First-principles data

1. TaGeSi (space group I4mm, tetragonal), +2% uniaxial strain along [110]: PET-OMat-S (machine-learned potential) volume 16 A^3/atom
2. HgSiN2 (space group P3m1), +1.2% biaxial strain in the (11-20) plane: DFT-PBEsol (remark: doubtful) average DOS within approximately ±0.2 eV of the Fermi level 0.107 states/eV per atom
3. PbSrHfZrO6 (space group F-43m, cubic): SevenNet-0 (machine-learned potential) (remark: without LO-TO splitting) top zone-centre optical mode 820 cm⁻¹
4. Ba2SrTi3O9 (space group P4/mmm, tetragonal): DFT-PBEsol calculated bandgap energy 1.7 eV
5. Ni: DFT (r2SCAN) volume 11 A^3/atom [measured: volume 10.94 Å³/atom (diffraction)]
6. ScCu4In3O8 (space group C2/m, monoclinic): MACE-MPA-0 (machine-learned potential) E_f -1.6 eV atom⁻¹
7. GaAlN2 (space group P3m1, trigonal), +4.5% biaxial strain in the (0001) plane: HSE06@PBE calculated E_g^dir 3.432 eV
8. Pt7NiGeSi7 (space group Pm, monoclinic), +2.4% uniaxial strain along [010], other dimensions held: DFT-PBE average DOS within approximately ±0.4 eV of the Fermi level 0.283 states/eV per atom, E_strained − E_unstrained 5.858 meV atom⁻¹, uniaxial stress (tension positive) 5.227 GPa
9. Ba2ZrTiO6 (space group Fm-3m, cubic): DFT-PBE calculated E_g^dir 2.327 eV
10. Ge3Si (space group P-4m2, tetragonal): HSE06@PBE calculated bandgap energy 0.7 eV
11. TaAl12 (space group Im-3): MACE-MPA-0 (machine-learned potential) minimum optical phonon frequency ω_min at the Γ point (imaginary modes negative) 126.1 cm⁻¹
12. Cd2SSe (space group P3m1, trigonal): PET-OMAD-S (machine-learned potential) volume 26 A^3/atom
13. WSSe, atomically thin sheet: DFT-PBEsol (remark: doubtful) vacuum work function 4.9 eV
14. α-cristobalite-like CO2: DFT-PBEsol calculated bandgap energy 6.5 eV
15. WMoTe4 (space group P-6m2), at 4.5 GPa: rev-vdW-DF2 minimum optical phonon frequency ω_min at the Γ point (imaginary modes negative) 36.39 cm⁻¹
16. SnGe3O8 (space group Cmmm, orthorhombic): PET-MAD-S 1.6 (machine-learned potential) volume 10 A^3/atom